Calculated properties

Calculations on a neutral aluminum vacancy defect (site 4 of 5) in Sr2AuAl7 [P4mm] (40 atoms/cell) with r²SCAN+SOC yield an average DOS within approximately ±0.4 eV of the Fermi level of 0.316 states/eV per atom. With r2SCAN, we obtain for a molybdenum dopant on a tin site in pyrite-type tin(IV) oxide (12.5% Mo doping) a calculated max. energy gap near EF of 1.432 eV and a calculated ε(lowest unoccupied) − ε(highest occupied) of 0.000 eV. Experimentally, SnO2 (P42/mnm) has a band gap of 3.5 eV (n-type electrode). With r2SCAN, we obtain for ZrNb3N4 [P-6m2] a V/N of 11 Å^3/atom. With HSE06, we obtain for Mo substituting for V (site 2 of 3) in V7Ir [I4/mmm] (1 in 28) (remark: doubtful: it includes the strain energy of another functional's geometry) a ΔE_sub of -0.1 eV. With PBEsol+D3, we obtain for MgCdHg3S5 [R3m] (remark: doubtful: the gap is so narrow that the bands may be inverted) a hole effective mass (harmonic mean over directions) of 0.133 mₑ. Calculations on Ti2MoFe [P4/mmm] with HISS yield a calculated bandgap energy of 0.0 eV. With EAM (force field), we obtain for the (001) surface of Ta2WMo8 [C2/m] (13.6 Å film) a surface energy σ of 2.6 J m⁻². Calculations on thortveitite-type zinc pyrovanadate with PBEsol yield a V/N of 12 Å^3/atom. When Zn2V2O7 (C2/m) is measured, the volume is 12.71 Å³/atom (diffraction). With HSE06, we obtain for Hf6In2N(0001) [P-3m1] (10.2 Å thick layer) a calculated bandgap energy of 0.0 eV. With r²SCAN+rVV10, we obtain for the (100) surface of RhNiP [P4/nmm] (5.2 Å film) an electron work function of 5.0 eV. With vdW-DF, we obtain for S substituting for O (site 1 of 3) in MgLa2HfO6 [P21/c] (1 in 24) a calculated max. energy gap near EF of 3.988 eV and a calculated ε(lowest unoccupied) − ε(highest occupied) of 3.988 eV. Calculations on Na4UO5(001) [I4/m] (9.2 Å thick layer) with r2SCAN yield a calculated min. direct gap of 2.152 eV.